Computed values

crystal	space group	case	method	calculated energy band gap [eV]	measured
orthorhombic MoSSe	Pmma	atomically thin sheet, 2-layer-thick film	HSE06+D3	1.83	MoSSe (P3m1): optical gap 1.78 eV (film, 1 layer, 0 K, photoluminescence of the neutral exciton)
CuCN2	Cmcm	sheet, 1 layer	PBEsol+DMFT	0.00	-